Simulation summary

WMo₄As₂Se₈ (Imm2, No. 44) was studied in r2SCAN, where its E_f equals -0.57 eV atom⁻¹.

Within the learned potential PET-MAD, at its own relaxed structure and not DFT's, ZrAsTe (P4/nmm, No. 129) is found to have a mean atomic volume of the MLFF-optimized structure of 24.28 Å³/atom, an E_f (MLIP energies, MLIP-relaxed geometries) of -0.988 eV atom⁻¹ and a ΔE_MLIP vs. competing phases (all phases MLIP-relaxed) of 43 meV per atom.

Hg₄BrF (I4mm, No. 107) was studied in r2SCAN+rVV10 with independent particles and HSE06's gap, where its independent-particle electronic dielectric constant equals 8.35, its difference in optical absorption threshold between polarizations equals 0.13 eV and its photovoltaic efficiency limit for an absorber thickness of 500 nm equals 24.3 %.

BaMgIn3 (I-4m2) was studied in r2SCAN, where its hyperbolic window width ΔE equals 0.00 eV, its chroma √(a*² + b*²) equals 2, its CIE L* equals 80, its a* value equals 1, its b* component in CIE L*a*b* color space equals -2 and its smallest principal value of ħω_p equals 2.86 eV.

Tc₂OsC (P6̄m2, No. 187) was studied in PBEsol with the coupling to phonons, where its linear specific heat coefficient equals 6.17 mJ/(mol K²).

Within HSE06, antifluorite dimagnesium germanide (Fm3̄m, No. 225) is found to have a magnetic moment per atom of 0.00 Bohr magnetons per atom.

Within r2SCAN, Ti2Rh (I4/mmm) is found to have an E_f of -0.67 eV atom⁻¹.

Li4WO5 (I4/m) was studied in r2SCAN, where its theoretical smallest direct band-gap energy E_g,dir equals 3.12 eV. As measured, Li4WO5 (P-1) has an optical gap of 4.12 eV (powder, absorption onset in UV-Vis diffuse reflectance).

TaO₂(ClO₂) (P2₁, No. 4) was studied in PBE, where its density equals 4.63 g/cm³, its ΔE vs. competing phases equals 178 meV per atom and its cohesion energy equals 5.15 eV atom⁻¹.

Within r2SCAN, MgGa₂ (P6₃/mmc, No. 194) is found to have a theoretical electronic band gap of 0.00 eV.

ScRu2Si2 (I4/mmm) was studied in PBEsol, at 300 K with vibrations, where its vibrationally corrected PBEsol equilibrium volume at 300 K equals 15.60 Å³/atom.

potassium tricyanomethide (Pmmn, No. 59) was studied in HSE06, where its theoretical smallest direct band-gap energy E_g,dir equals 5.07 eV.

Within r2SCAN+rVV10, RbAlTe₂ (I4/mcm, No. 140) is found to have a theoretical electronic band gap of 2.22 eV.

LuSi (Cmcm) was studied in PBEsol, where its phonon-limited TCR at 300 K equals 0.38 % per K.

Within HSE06, lead magnoniobate (C2/m, No. 12) is found to have a theoretical smallest direct band-gap energy E_g,dir of 3.47 eV. When Pb3MgNb2O9 (alloy, Pm-3m) is measured, the band gap is 3.41 eV (spectroscopic ellipsometry).

Mg₂TaN₃ (Cmc2₁, No. 36) was studied in HSE06, where its theoretical smallest direct band-gap energy E_g,dir equals 4.33 eV.